{"formula": "NaMn2InS4", "sg": "I-42m", "xc": "optB88-vdW", "formation energy from the elements [eV per atom]": -0.91}
{"formula": "Ba2SrSeO6", "sg": "R-3", "xc": "DFT (PBEsol)", "calculated band-gap energy [eV]": 2.66}
{"formula": "NaGdO2", "sg": "I41/amd", "case": "+3% biaxial strain in the (001) plane, other dimensions held", "xc": "DFT (PBE)", "max. atomic spin moment ms [Bohr magnetons]": 6.803, "E(ε) − E(0) [meV per atom]": 20.42, "mean in-plane normal stress in the tension-positive convention [GPa]": 6.873}
{"formula": "PbHfO3", "sg": "Cm", "xc": "SevenNet-l3i5 (machine-learned potential)", "formation energy from the elements [eV per atom]": -2.43}
{"formula": "L12 Pd3Fe", "sg": "Pm-3m", "xc": "SCAN", "density of electronic states g(E) within roughly 0.2 eV on either side of the Fermi level [states/eV per atom]": 0.610, "average Fermi velocity [10⁵ m/s]": 3.948, "degree of spin polarisation around EF [%]": -50.64, "max. atomic spin moment ms [Bohr magnetons]": 3.523, "expt.": "ordered moment = 2.73 μB (ordered AuCu3 type, for Fe)"}
{"formula": "SrZrO3", "sg": "Imma", "xc": "DFT (PBE)", "remark": "doubtful: it includes the strain energy of another functional's geometry", "formation energy from the elements [eV per atom]": -3.25, "expt.": "SrZrO3 (Pnma): formation enthalpy = -1767.3 kJ/mol (298 K)"}
{"formula": "SrCaTi2O6", "sg": "P4/mmm", "xc": "DFT (LDA)", "calculated Eg (direct) [eV]": 1.817}
{"formula": "Al2CS", "sg": "R3m", "xc": "DFT (PBEsol)", "remark": "without LO-TO splitting", "maximum zone-center phonon frequency (no LO-TO splitting) [1/cm]": 730}
{"formula": "Zr2Mo2C3Si", "sg": "P63mc", "case": "uniaxially strained by -2% along [0001]", "xc": "DFT (r2SCAN)", "density of electronic states g(E) within roughly 0.4 eV on either side of the Fermi level [states/eV per atom]": 0.349, "E(ε) − E(0) [meV per atom]": 4.627, "uniaxial stress σ (positive in tension) [GPa]": -5.533}
{"formula": "rock-salt SrO", "sg": "Fm-3m", "xc": "DFT (PBEsol)", "formation energy from the elements [eV per atom]": -2.83, "expt.": "formation enthalpy = -141 kcal/mol, or -3.06 eV/atom (rock salt)"}
{"formula": "LaYCr2O6", "sg": "R3", "case": "at 7.5 GPa", "xc": "DFT (PBEsol)", "max. atomic spin moment ms [Bohr magnetons]": 2.171}
{"formula": "Zn2SeTe", "sg": "P3m1", "case": "uniaxially strained by -3.6% along [0001]", "xc": "PBE+D3(BJ)", "me* [m₀]": 0.11}
{"formula": "Cu2MgSi2O6", "sg": "R-3", "xc": "PBE+D4", "remark": "doubtful: it includes the strain energy of another functional's geometry", "formation energy from the elements [eV per atom]": -1.85}
{"formula": "CsRbO", "sg": "F-43m", "case": "-1.5% biaxial strain in the (001) plane", "xc": "GW (G0W0@PBEsol)", "calculated band-gap energy [eV]": 2.80}
{"formula": "YScAlN3", "sg": "Imm2", "xc": "DFT (LDA)", "remark": "without LO-TO splitting", "maximum zone-center phonon frequency (no LO-TO splitting) [1/cm]": 617}
{"formula": "CoCuGaSb", "sg": "Pmc21", "case": "(001) biaxial strain, ε = -1%", "xc": "PW91", "density of electronic states g(E) within roughly 0.2 eV on either side of the Fermi level [states/eV per atom]": 0.339}
{"formula": "Co3Ni2Si10", "sg": "Immm", "case": "+3% biaxial strain in the (001) plane, other dimensions held", "xc": "LAK", "density of electronic states g(E) within roughly 0.4 eV on either side of the Fermi level [states/eV per atom]": 0.214}
{"formula": "SnSi2Ge3", "sg": "C222", "case": "(001) biaxial strain, ε = +1%", "xc": "DFT (PBEsol)", "E(ε) − E(0) [meV per atom]": 1.703, "mean in-plane normal stress in the tension-positive convention [GPa]": 1.194}
{"formula": "ScPb2TaO6", "sg": "Pmm2", "case": "uniaxially strained by -1% along [100]", "xc": "DFT (PBE)", "cell volume per atom [Å3/atom]": 14.2}
{"formula": "SnGe7", "sg": "Cm", "xc": "rSCAN", "remark": "doubtful: it includes the strain energy of another functional's geometry", "formation energy from the elements [eV per atom]": 0.05}
{"formula": "LaYAl2S6", "sg": "R32", "case": "+1.2% biaxial strain in the (0001) plane", "xc": "DFT (PBEsol)", "εzz (z normal to the (0001) plane) [%]": -1.160}
{"formula": "HfFeCoNi", "sg": "P4mm", "xc": "DFT (PBEsol)", "net magnetic moment μ [Bohr magnetons per atom]": 0.89}
{"formula": "HfZrCN", "sg": "P3m1", "xc": "DFT (PBE)", "a-axis lattice constant [Å]": 3.216, "unit-cell parameter c [Å]": 5.538, "density [g cm⁻³]": 9.903, "mean NN distance [Å]": 2.303}
{"formula": "LiGaO2", "sg": "P4/mmm", "xc": "PBE+D3", "remark": "doubtful", "cell volume per atom [Å3/atom]": 8.5, "expt.": "LiGaO2 (Pna21): volume = 10.75 Å³/atom (diffraction)"}
{"formula": "Sc3In2AlN6", "sg": "P3m1", "xc": "DFT (PBEsol)", "calculated Eg (direct) [eV]": 1.184}
{"formula": "PbGe7", "sg": "P3m1", "xc": "DFT (PBEsol)", "formation energy from the elements [eV per atom]": 0.13}
{"formula": "HfSnSe4", "sg": "Cmmm", "xc": "DFT (r2SCAN)", "remark": "doubtful: it includes the strain energy of another functional's geometry", "formation energy from the elements [eV per atom]": -0.81}
{"formula": "YInSiGeO7", "sg": "P1", "xc": "DFT (PBE)", "me* [m₀]": 0.40}
{"formula": "c-BP", "case": "uniaxially strained by -1% along [111]", "xc": "PBE+D3", "calculated band-gap energy [eV]": 1.20, "expt.": "unstrained BP (zinc blende, F-43m): band gap = 2.0 eV"}
{"formula": "Al3PAs2", "sg": "P3m1", "case": "+2.4% equibiaxial strain in (0001), other strain components zero", "xc": "DFT (PBEsol)", "remark": "without LO-TO splitting", "maximum zone-center phonon frequency (no LO-TO splitting) [1/cm]": 410}
{"formula": "Ta2VC3", "sg": "Immm", "case": "(100) biaxial strain, ε = -1.2%", "xc": "PET-MAD-S 1.6 (machine-learned potential)", "cell volume per atom [Å3/atom]": 10.3}
{"formula": "InBNSb", "sg": "P3m1", "case": "(0001) biaxial strain, ε = +2.4%", "xc": "DFT (PBEsol)", "density of electronic states g(E) within roughly 0.2 eV on either side of the Fermi level [states/eV per atom]": 0.138, "E(ε) − E(0) [meV per atom]": 13.00, "mean in-plane normal stress in the tension-positive convention [GPa]": 4.889}